First-principles data

Within r2SCAN+rVV10, Al<sub>3</sub>B<sub>3</sub>N<sub>5</sub>Sb in Cm is found to have a DOS within ~0.4 eV of E<sub>F</sub> of 0.139 states/eV per atom.

4H-Ge (under +1.5% shear between [11-20] and [1-100]) was studied in TPSS, where its strain energy equals 0.779 meV atom⁻¹ and its tangential stress equals 0.687 GPa.

InSiP in R3m was studied in r²SCAN, where its ΔH<sub>f</sub> equals -0.19 eV/atom.

VMn<sub>2</sub>Al<sub>5</sub> in I4/mmm was studied in v2-sregTM, where its total magnetic moment per atom equals 0.51 Bohr magnetons per atom.

Ta<sub>6</sub>ZrRu in I4/mmm was studied in WC, where its DOS within ~0.2 eV of E<sub>F</sub> equals 0.975 states/eV per atom.

LiCo<sub>3</sub>C in Pm-3m was studied in SevenNet-l3i5 (machine-learned potential), where its isotropic aggregate V<sub>P</sub> equals 6.321 km/s, its speed of sound (shear waves, polycrystal) equals 3.157 km/s and its Debye temperature from elastic wave velocities equals 483.5 K.

Y<sub>2</sub>TaCo<sub>2</sub> in Immm was studied in PBEsol, where its DOS within ~0.2 eV of E<sub>F</sub> equals 0.907 states/eV per atom.

Measurements on C7H5NO5 (P-1) find a = 5.125, b = 8.776, c = 9.267 Å (single crystal, 120 K, single-crystal diffraction, on the paper's own axes). Within HSE06+D3, C7H5NO5 in P-1 (+0.75% biaxial strain in the (001) plane) is found to have a length of lattice vector a of 5.115 Å, a unit-cell parameter b of 8.879 Å, a lattice parameter c of 9.271 Å, a density of 1.700 g/cm3, an average nearest-neighbor distance ⟨d<sub>NN</sub>⟩ of 1.151 Å and a minimum first-shell distance around H of 0.985 Å.

Ba<sub>6</sub>SSe<sub>3</sub>Te<sub>2</sub> in C2/m was studied in PET-OMat-S+D3(BJ) (machine-learned potential), where its wavenumber of the lowest-lying optical phonon at the Brillouin zone centre (negative if imaginary) equals 38.38 cm-1.

HfTaV2O6 in R3 was studied in v2-sregTM, where its total magnetic moment per atom equals 0.10 Bohr magnetons per atom.

Within r²SCAN, hcp Cd in P63/mmc (at 4.5 GPa) is found to have a DOS within ~0.2 eV of E<sub>F</sub> of 0.230 states/eV per atom.

Rh<sub>3</sub>GaGe<sub>2</sub> in P6/mmm was studied in HSE03, where its calculated energy gap equals 0.00 eV.

Cu<sub>4</sub>NiSn in C2 was studied in MACE-MPA-0 (machine-learned potential), where its G<sub>Hill</sub> equals 39.72 GPa, its Hill Young's modulus E<sub>H</sub> equals 107.9 GPa, its Poisson's ratio from the Hill-averaged bulk and shear moduli equals 0.358, its isotropic aggregate V<sub>P</sub> equals 4.474 km/s, its speed of sound (shear waves, polycrystal) equals 2.106 km/s and its Debye temperature from elastic wave velocities equals 297.6 K.

Cr<sub>2</sub>Pd<sub>3</sub>Pt<sub>3</sub> in Fmmm was studied in MACE-MPA-0 (machine-learned potential) (remark: not the ground state), where its bulk modulus K equals 202 GPa.

PS3F in Pc (+2.4% biaxial strain in the (100) plane) was studied in rev-vdW-DF2, where its calculated energy gap equals 1.89 eV.

Experiment gives Al2Cu (I4/mcm) a formation enthalpy of -9.75 kcal/mol (298 K). Within SevenNet-0 (machine-learned potential), θ-Al<sub>2</sub>Cu in I4/mcm is found to have a ΔH<sub>f</sub> of -0.17 eV/atom.